Computed values

Rb₂Ni₃S₄ (110) surface [No. 69], 10.0 Å thick film; HISS (remark: doubtful: a missing or small moment may come from starting with too little spin, or none); work function φ 4.11 eV
Y₂TeSe₂ [No. 12]; PET-MAD-S 1.6 (machine-learned potential); bulk modulus B0 39 GPa
ZrO₂ (010) surface [No. 12], 7.4 Å thick film; vdW-DF3-opt1; calculated electronic band gap 3.52 eV [expt.: bulk ZrO2 (P21/c): band gap 5.5 eV]
Y₆PdBi₂ [No. 157], neutral Bi self-interstitial, 27-atom cell, μi = μi(pure element); HSE06 (remark: doubtful: it includes the strain energy of another functional's geometry); energy of formation -0.20 eV
lacunar spinel V₄AlS₈ [No. 216], Se-on-S substitution (4-fold site), 1/16 substitution; GGA-PBEsol; substitution energy E_sub 0.45 eV
M'-DyTaO₄ (010) surface, 5.4 Å thick film; EV93 (remark: not the ground state); highest spin moment of any atom 4.831 μ_B
GdSi, thin (010)-oriented layer, around 8 angstroms thick, outermost gadolinium swapped out for lanthanum; HSE06; electronic density of states near the Fermi level (within about 0.2 eV) 0.399 states/eV per atom; spin polarization near the Fermi level 0.26 %; highest spin moment of any atom 7.334 μ_B
Ta₂CrRu [No. 225], Cu-on-Ru substitution, 1/8 substitution; HSE06; substitution energy E_sub 2.09 eV
NaCrSe₂ [No. 160]; GGA-PBEsol (remark: without LO-TO splitting); maximum zone-center phonon frequency (no LO-TO splitting) 266 cm^-1
Pb5CdSe6 [C2/m], (010) surface, 12.8 Å film; HSE06; valence band maximum below the vacuum level 5.01 eV
Si₂S₃Se [No. 8], As-on-S substitution (site 2 of 3), 1/24 substitution; r2SCAN+D3(BJ); substitution energy E_sub 2.20 eV
ScNbO4 [C2/c], (010) surface, 15.7 Å film; HSE06 (remark: doubtful: the cells may differ in a second way, such as a distortion that only some of them made, so their differences needn't come from the stated change); calculated minimum direct energy gap 5.022 eV [expt.: ScNbO4 (P2/c): optical gap 4.8 eV (from a fit with excitons, not a Tauc plot, at room temperature, by diffuse reflectance, on a powder)]
Ti2VSn [P4/mmm]; GGA-PBEsol; elastic constant C13 100.3 GPa; elastic constant C33 198.7 GPa; elastic constant C44 73.89 GPa; Poisson's ratio (Voigt–Reuss–Hill average) 0.304; longitudinal wave speed cL in a polycrystal 5.677 km s⁻¹; S-wave velocity of the polycrystalline material 3.012 km s⁻¹
Mg₃Cd₃S₂Se₄ [No. 156]; r²SCAN; a-axis lattice constant 4.220 angstrom; c 20.52 angstrom
Y₂Sb (100) surface [No. 129], 8.8 Å thick film; PET-MAD-S 1.6 (machine-learned potential); surface energy γ 1.02 J/m^2
FeCoPt [No. 63]; EAM (force field); volume 11.8 Å^3/atom
hexagonal PdTe (10-10) surface, 3.6 Å thick film; GGA-PBEsol; surface energy γ 0.47 J/m^2
TaNbC₂ (11-20) surface [No. 160], 4.6 Å thick film; N12 (remark: doubtful: it includes the strain energy of another functional's geometry); surface energy γ 3.58 J/m^2
Ti₂GaN MAX phase (10-10) surface, 7.7 Å thick film; r²SCAN; surface energy γ 2.61 J/m^2
Ag9Cu [Pmmm]; PET-OMat-S (machine-learned potential); lowest zone-center optical phonon frequency (negative if imaginary) 23.38 cm^-1
Bi₂SbSe₃ [No. 164], neutral Bi vacancy (site 1 of 2), 36-site supercell; HSE06+D3(BJ); calculated largest Eg near the Fermi energy 0.210 eV; calculated HOMO-LUMO energy gap ΔEHL 0.000 eV
half-Heusler NbIrGe, neutral Li interstitial defect, 24-atom cell, μi = μi(pure element); r²SCAN; energy of formation 0.37 eV
Ge₃Se₂O₄ [No. 1]; OFR2; enthalpy of formation -1.08 eV atom⁻¹
MgZn₄S₄Te (11-20) surface [No. 160], 5.9 Å thick film; HSE06; average nearest-neighbor distance 2.331 angstrom; film thickness (nucleus to nucleus) 4.849 angstrom; shortest nearest-neighbor distance 2.251 angstrom
antiferrodistortive SrTiO₃, Ru-on-Sr substitution, 1/8 substitution; HSEsol; calculated HOMO-LUMO energy gap ΔEHL 2.065 eV; net magnetic moment of the simulation cell (spin only) 4 μ_B; highest spin moment of any atom 3.052 μ_B
K₄ThO₄ [No. 12], neutral K vacancy (5-fold site), 27-site supercell; GGA-PBEsol; net magnetic moment of the simulation cell (spin only) 1 μ_B; highest spin moment of any atom 0.150 μ_B
Ba₂SrAg [No. 160], neutral H interstitial defect, 28-atom cell, μi = μi(pure element); r²SCAN; energy of formation -1.00 eV
In₄Al₂P₃As₃ [No. 8]; HSE06; calculated electronic band gap 1.32 eV
InGa₃P₃Sb [No. 6]; MACE-MPA-0+D3(BJ) (machine-learned potential); G_VRH 31.53 GPa; modulus of elasticity (Hill average) 81.89 GPa; Poisson's ratio (Voigt–Reuss–Hill average) 0.299; Vickers hardness predicted by an empirical model 4.761 GPa; longitudinal wave speed cL in a polycrystal 4.824 km s⁻¹; S-wave velocity of the polycrystalline material 2.584 km s⁻¹
TiSn2S2Se4 [Cm], P substituting for Se (site 1 of 4), 1 in 12; rVV10; substitution energy E_sub 1.44 eV
EuRhSi₃ [No. 107]; HSE06 (remark: doubtful: it includes the strain energy of another functional's geometry); enthalpy of formation -0.73 eV atom⁻¹
CaPdO₃ [No. 63]; MACE-MPA-0 (machine-learned potential); volume 11.6 Å^3/atom